Simulation summary

HgPb4S5 (R-3m) by vdW-DF-cx → calculated E<sub>g</sub> 0.6 eV
B5AlN4P2 (R3), -0.5% biaxial strain in the (0001) plane by GFN1-xTB (tight binding) → electron band mass 0.70 m_0
Ge<sub>2</sub>Pb<sub>3</sub>ZnO<sub>6</sub> (P4mm) by r2SCAN+rVV10 → formation energy -1.2 eV/atom
Sc-Mn-In compound ScMn<sub>2</sub>In<sub>4</sub> (I4/mmm) by r²SCAN → aggregate shear-wave velocity V<sub>S</sub> 2.016 km s⁻¹, Θ<sub>D</sub> (elastic) 244.1 K
titanium cobalt nickel silicide (Ti<sub>2</sub>CoNiSi<sub>2</sub>) (R3m), +2% biaxial strain in the (0001) plane by r²SCAN (remark: doubtful: the average over energy may be far from the value at the Fermi level itself, and can even change the other way) → electronic density of states near the Fermi level (within about 0.2 eV) 0.659 states/eV per atom
Mg<sub>2</sub>SeS (P-4m2), -2% uniaxial strain along [100] by GGA-PBEsol → volume 24 Å^3/atom
MoNbCN (P3m1) by r2SCAN-L → electronic density of states near the Fermi level (within about 0.2 eV) 0.398 states/eV per atom
Fe3Pt2PdNi6 (Pmm2), at 7.5 GPa by HSE → electronic density of states near the Fermi level (within about 0.4 eV) 0.245 states/eV per atom, spin polarization near the Fermi level -20.77 %, maximum local spin moment 3.616 μ_B
yttrium bismuth sulfide (Y<sub>2</sub>BiS) (Fd-3m) by PET-OMat-S (machine-learned potential) (remark: without LO-TO splitting) → highest optical phonon frequency at Γ 233 cm^-1
Nb-Ta-W compound Nb<sub>2</sub>TaW<sub>6</sub> (C2/m) by GGA-PBEsol → lowest zone-center optical phonon frequency (negative if imaginary) 135.1 cm^-1
magnesium lead tin telluride (MgPb<sub>3</sub>Sn<sub>2</sub>Te<sub>6</sub>) (P3m1) by r²SCAN → formation energy -0.5 eV/atom
Au<sub>3</sub>IrKC<sub>6</sub>N<sub>6</sub> (P312) by HSE → electronic density of states near the Fermi level (within about 0.4 eV) 0.142 states/eV per atom
TaNb7 (I4/mmm) by GGA-PBEsol → elastic stiffness coefficient c<sub>33</sub> 270.6 GPa, elastic stiffness coefficient c<sub>44</sub> 23.93 GPa, isotropic Poisson ratio (VRH) 0.411, v<sub>L</sub> (polycrystal) 4.864 km s⁻¹, aggregate shear-wave velocity V<sub>S</sub> 1.888 km s⁻¹, Θ<sub>D</sub> (elastic) 245.3 K
iridium indium bismuth oxide (IrIn<sub>2</sub>BiO<sub>8</sub>) (Cmmm), +1.6% biaxial strain in the (001) plane by TPSS → electronic density of states near the Fermi level (within about 0.4 eV) 0.201 states/eV per atom, spin polarization near the Fermi level 22.32 %, maximum local spin moment 0.988 μ_B
CoSb<sub>2</sub>O<sub>6</sub> (P-31m) by LDA (VWN) → maximum local spin moment 2.597 μ_B; vs observed: CoSb2O6 (P42/mnm): ordered moment = 3.3 μB (powder, for Co, neutron diffraction)
Heusler MnCo2Si (Fm-3m) by GGA-PBEsol → volume 11 Å^3/atom; vs observed: volume = 11.09 Å³/atom (diffraction)